Computed values

With r2SCAN+rVV10, we obtain for CdCl (cadmium monochloride) (Immm) an εs of 12.8. With GGA-PBEsol, we obtain for YSiB (P-6m2) an isochoric thermal pressure coefficient γV at 300 K calculated with PBEsol of 3.23 MPa/K. Calculations on As8 O13 (R3m) with r2SCAN+D4 yield a total magnetic moment per atom of 0.00 μB per atom. With r²SCAN, we obtain for YBi2O4I (P4/mmm) a V/N of 18.5 Å^3/atom. In the lab, it shows a volume of 18.14 Å³/atom (diffraction). Calculations on B2 Bi1 La1 O6 (P1) with HSE yield a calculated smallest direct gap of 5.21 eV. With r²SCAN, we obtain for F14 Hg7 O1 Sb2 (P1) (ISPIN = 1) a calculated energy band gap of 1.82 eV. Calculations on Sc3Ti2N5 (I4/mmm) with r2SCAN, for the best-conducting or the mean polarisation yield a first plasmon energy Ep (best-conducting or mean polarisation) of 1.74 eV. Calculations on Cl4 Dy2 Mg1 O2 (P-4m2) with r2SCAN+rVV10 yield a V/N of 20.1 Å^3/atom. Calculations on nepheline (NaAlSiO4) with r2SCAN, of the electrons alone, at long wavelengths yield a n_max − n_min of 0.017 and a n of 1.564. When it is measured, the size of the birefringence is 0.005 (nepheline, single crystal, at 589 nm) and the refractive index is 1.542 (nepheline, at 589 nm). With HSE, we obtain for Cu2 S4 Tl2 Zr1 (C2/m) a calculated smallest direct gap of 1.06 eV. Calculations on monoclinic niobium(IV) telluride (C2/m) with vdW-DF3-opt2 yield a formation energy from the elements of -0.46 eV atom⁻¹. With PBEsol, quasi-harmonic to first order, we obtain for tetragonal erbium orthophosphate an axial thermal expansivity in the c direction at 300 K from DFT-PBEsol of 6.0 ppm/°C. When it is measured, the linear thermal expansion coefficient is 6 10⁻⁶/K (zircon, 293 to 1273 K, dilatometer). With r2SCAN+U, we obtain for Ca2 Cu1 Fe1 O6 (R-3) a V/N of 10.5 Å^3/atom. Calculations on Ga2 La1 (P6/mmm) with r²SCAN yield an electrical resistivity due to phonon scattering at 300 K along the least resistive direction of 44.23 micro-ohm cm, a resistivity anisotropy ρ_max/ρ_min of 2.09, a phonon-limited resistivity at 77 K from the Ziman formula (r2SCAN) of 11.33 micro-ohm cm, a r2SCAN phonon-limited TCR at 300 K of 0.344 % per K, a Drude momentum relaxation time at T = 300 K calculated with r²SCAN of 6.2 fs and a plasma energy ħω_p (r2SCAN) of 3.84 eV. Calculations on Au2 Mg2 Sn1 (P-3m1) with r²SCAN yield a planar-surface αs of 36 %, a −Re(ε)/Im(ε) at a wavelength of 633 nm of 0.03, an optical reflectance for 633 nm light of 61 %, a daylight transmittance at a film thickness of 10 nm of 16 %, a reflectance difference between polarizations at 633 nm of 16 points and an ωp,mid/ωp,max (principal values) of 1. With r²SCAN, we obtain for Ba1 Br1 O3 Sb1 (R-3) a formation energy from the elements of -2.18 eV atom⁻¹. Calculations on Li2 Mg4 O5 (R-3m) with a calculation of effective masses (r2SCAN on HSE06's structure, without spin-orbit coupling) yield a lowest hole effective mass in any crystal direction of 1.84 m0, an energy separation between the highest and second-highest valence bands at the VBM k-point of 0.00 eV, a minimum interband spacing to the next-higher band over near-edge electron states of 1.14 eV and a minimum splitting between the top two valence bands near the VBM of 0.00 eV. With r2SCAN+rVV10, we obtain for γ-ammonium bromide (P4/nmm) a calculated energy band gap of 4.88 eV. Calculations on Cl2 Cs1 Tl1 (Pm) with r²SCAN yield a formation energy from the elements of -1.69 eV atom⁻¹. With HSE, we obtain for Ba3 Br1 N1 O1 (P3m1) a calculated smallest direct gap of 1.94 eV. With r²SCAN, we obtain for Cu3 O19 Ta7 (P63/m) a calculated energy band gap of 1.41 eV. With r²SCAN, we obtain for Cr1 P2 V1 (P-6m2) a ρ of 5.34 g/cc, an E_coh of 4.35 eV atom⁻¹ and a DOS at the Fermi level of 0.588 per eV per atom. With r²SCAN, we obtain for Na3PO4 (tribasic sodium phosphate) (Pmn21) (remark: without LO-TO splitting) a highest-frequency Γ mode without LO–TO splitting of 1041 cm-1. With r²SCAN, we obtain for Ga2 Sr1 Zn2 (I4/mmm) a formation energy from the elements of -0.42 eV atom⁻¹.